Calculations on a neutral missing Ta atom (VTa) in K3ScTa2O9 (P-3m1) (30-atom cell, from the pure elements) with optB88-vdW (remark: doubtful: it includes the strain energy of another functional's geometry) yield an E_f of 18.47 eV. Calculations on a neutral Y vacancy in Y2Pt2Bi (P4/mbm) (30-atom cell, from the pure elements) with rev-vdW-DF2 (remark: doubtful: it includes the strain energy of another functional's geometry) yield an E_f of 4.11 eV. Calculations on LaZnIn (C2/m) with BEEF-vdW yield an atomic volume of 26.3 Å3/atom. With HISS+SOC, we obtain for a (100) slab of BaSrMgAs2 (Cmc21) (9.0 Å film) a calculated band gap of 1.25 eV. Calculations on a (10-10)-oriented film of Pd6Sn2Si (about 12 Å thick (on the ordered crystal's own axes), with Ni for the outermost Pd) with r2SCAN yield a density of electronic states g(E) within roughly 0.2 eV on either side of the Fermi level of 0.345 states/eV per atom. With HISS, we obtain for the (0001) surface of UPt3 (P63/mmc) (7.4 Å film) a magnetic moment per atom of 0.43 μ_B/atom. Calculations on a (11-20) slab of BaCaCu2Si2 (P-3m1) (6.1 Å film) with LDA yield a density of electronic states g(E) within roughly 0.2 eV on either side of the Fermi level of 0.782 states/eV per atom. With vdW-DF2, we obtain for a neutral Co-on-Fe antisite defect (CoFe) (next to 4 Fe, 4 Mn and 4 Ni) in MnFe4CoNi2 (P2/m) (32-atom cell, from the pure elements) (remark: doubtful: it includes the strain energy of another functional's geometry) an E_f of 0.01 eV. Calculations on a neutral Pb-on-Se antisite defect (PbSe) (next to 3 Ba, 2 Pb and 1 Sr) in Ba2SrPbSe4 (P2/m) (32-atom cell) with HSE06 yield a mean radial shift ⟨Δr⟩ of the defect's first neighbours (negative if inward) of 0.125 Å and a maximum atomic displacement in the host lattice of 0.236 Å. With PET-OMAD-S (machine-learned potential), we obtain for a (100) slab of LaRh2P2 (I4/mmm) (4.1 Å film) a γ_surf of 1.36 J m-2. Calculations on Ca2Zn3Al (Cm) with r2SCAN+SOC yield a density of electronic states g(E) within roughly 0.4 eV on either side of the Fermi level of 0.442 states/eV per atom. With HSEsol, we obtain for the (10-10) surface of Mn6Ge2P (P-62m) (21.9 Å film) a calculated band gap of 0.00 eV. Calculations on a (11-20) slab of Hf4SbAs2P (P-6m2) (5.6 Å film) with r2SCAN yield a γ_surf of 1.51 J m-2. Calculations on a neutral missing Mg atom (VMg) (12-fold site) in MgPd4As2 (P1) (28-atom cell) with MS-PBEl yield a density of electronic states g(E) within roughly 0.4 eV on either side of the Fermi level of 0.404 states/eV per atom. With r2SCAN, we obtain for a (100) slab of Nb2S (C2/m) (20.4 Å film) a workfunction of 3.93 eV. Calculations on a substitutional Ag impurity at the Cd site (AgCd) in Cu2CdGeS2Te2 (C2) (1 in 4) with HSE06 yield a calculated largest spacing between adjacent energy levels near the Fermi level of 1.087 eV and a calculated energy gap between occupied and unoccupied states of 0.000 eV. Calculations on a (0001) slab of IrZn2Ge (P63/mmc) (4.1 Å film) with r2SCAN+rVV10 yield a density of electronic states g(E) within roughly 0.2 eV on either side of the Fermi level of 0.190 states/eV per atom. Calculations on La4SeS3O4 (Cm) with vdW-DF2 (remark: doubtful: it includes the strain energy of another functional's geometry) yield an energy of mixing ΔE_mix (reference states: LaSO and LaSeO, both in space group Cmce) of 4.381 meV/atom. Calculations on a substitutional vanadium impurity at the Ag site in chalcopyrite AgInS2 (25% V) with PBEsol (remark: doubtful: the moment doesn't fit the electron count, so bands are partly filled on this k-mesh) yield a calculated energy gap between occupied and unoccupied states of 0.000 eV. With r2SCAN, we obtain for the (100) surface of NaLiTe (P4/nmm) (11.2 Å film) an ionization potential (IP) of 4.82 eV. With PET-MAD-S 1.6+D3(BJ) (machine-learned potential), we obtain for SnPbTi2O6 (I4mm) a Debye temperature from elastic constants of 350.4 K. Calculations on a (010) slab of MnFe3Co2 (Cmmm) (11.9 Å film) with vdW-DF-cx yield a workfunction of 4.57 eV. Calculations on a substitutional Sb impurity at the Si site (SbSi) in high-pressure clinoenstatite (MgSiO3) (C2/c) (25% Sb) with TASK yield a total spin moment per cell of 0.995 μB and a maximum site-projected spin moment of 0.250 μB. With LDA, we obtain for a neutral In-on-Ga antisite defect (InGa) (site 2 of 3) in Sc2In3Ga3N8 (Cm) (32-atom cell, from the pure elements) (remark: doubtful: it includes the strain energy of another functional's geometry) an E_f of 0.89 eV. With HISS, we obtain for the (100) surface of Pd4Sn (Fdd2) (4.8 Å film) (remark: doubtful: the cells may differ in a second way, such as a distortion that only some of them made, so their differences needn't come from the stated change) a workfunction of 5.16 eV. With r2SCAN, we obtain for a (010) slab of TaVGe (Pnma) (5.1 Å film) a density of electronic states g(E) within roughly 0.2 eV on either side of the Fermi level of 0.604 states/eV per atom, a spin polarisation near the Fermi level of 34.09 % and a maximum site-projected spin moment of 1.974 μB. With r2SCAN, we obtain for BiGa2AlN4 (Ama2) an atomic volume of 13.1 Å3/atom. With PBEsol, we obtain for a (001) film of MgZrSb (about 7 Å thick (on the ordered crystal's own axes), with Lu for the outermost Mg) a workfunction of 2.99 eV. With HSE06, we obtain for a (110) slab of CsBeCl3 (C2/m) (20.9 Å film) a γ_surf of 0.10 J m-2. With MACE-MPA-0 (machine-learned potential), we obtain for the (110) surface of Zr2MoCu (P4/mmm) (4.7 Å film) a γ_surf of 1.64 J m-2. Calculations on a (010) slab of Mo2P3As (Cm) (7.9 Å film) with HSE06 yield a workfunction of 4.27 eV. With HISS, we obtain for a (001) slab of ScGe2 (Cmcm) (9.4 Å film) a calculated band gap of 0.00 eV. Experiment gives bulk ScGe2 (Cmcm) a band gap of 0 eV (a metal, no gap).